Calculated properties

Compound  Symmetry  Case  Theory  Remark  Result  observed
C1 Mo1 W1  Pca21  +1.6% [001] uniaxial strain, lateral dimensions fixed  r²SCAN  -  density of states within about 0.4 eV of the Fermi energy 0.511 states/eV per atom; strain energy Es 5.139 meV atom⁻¹; tension-positive uniaxial stress 8.188 GPa  -
AgCuAuI2Br2  C2  -  r²SCAN-L  -  density of states within about 0.4 eV of the Fermi energy 0.865 states/eV per atom  -
MnAlGe (manganese aluminum germanide)  Pmmn  ↑↓↑↓ spin order  DFT-LDA  -  density of states within about 0.4 eV of the Fermi energy 0.974 states/eV per atom; largest atomic spin magnetic moment 0.000 μB  MnAlGe (P4/nmm): ordered moment = 1.4 μB (powder, for Mn, neutron diffraction)
HfTi3Se8  C2/m  -  rev-vdW-DF2  doubtful: the average over energy may be far from the value at the Fermi level itself, and can even change the other way  density of states within about 0.4 eV of the Fermi energy 0.287 states/eV per atom  -
ordered Sc3As2Te0.5S0.5  C2/m  -  vdW-DF3-opt2  -  density of states within about 0.4 eV of the Fermi energy 0.366 states/eV per atom  -
Sb3 Te4  P63/m  at the lattice parameters of Sb3Se4  HSEsol  -  density of states within about 0.4 eV of the Fermi energy 0.382 states/eV per atom  -
Ge3 Mo1 Nb4  I4/mcm  -  HSE  -  density of states within about 0.4 eV of the Fermi energy 0.461 states/eV per atom  -
ordered PtSSe0.5Te0.5  P21/m  -  AM05  -  density of states within about 0.4 eV of the Fermi energy 0.278 states/eV per atom  -
Al7 Pt5 Ti2  Cmmm  at the lattice parameters of Pt5Cu2Al7  BEEF-vdW  -  density of states within about 0.4 eV of the Fermi energy 0.578 states/eV per atom  -
Cd6 S2 Se1 Te3  C2/m  -  GGA-PBEsol  -  density of states within about 0.4 eV of the Fermi energy 0.265 states/eV per atom  -
Sr2CoIn2O6  C2/m  -  OFR2  -  density of states within about 0.4 eV of the Fermi energy 0.213 states/eV per atom; DOS spin polarization near EF -71.49 %; largest atomic spin magnetic moment 2.566 μB  -
Al2 Au6 Ir1 Ni3  P3m1  -  r²SCAN  -  density of states within about 0.4 eV of the Fermi energy 0.618 states/eV per atom  -
Zr3Ni4Ge4  Immm  -  DFT-LDA  -  density of states within about 0.4 eV of the Fermi energy 0.449 states/eV per atom  -
Ca2Ni6Cu3Ag  Imm2  +0.75% uniaxial strain along [001]  SOGGA  -  density of states within about 0.4 eV of the Fermi energy 1.003 states/eV per atom; strain energy Es 0.372 meV atom⁻¹; tension-positive uniaxial stress 1.147 GPa  -
ordered Hf2.5Zr1.5PtCu  Cm  under 3 GPa pressure  GGA-PBEsol  -  density of states within about 0.4 eV of the Fermi energy 0.654 states/eV per atom  -
La3Te4  I-43d  -  r²SCAN+D4+SOC  -  density of states within about 0.4 eV of the Fermi energy 0.791 states/eV per atom  -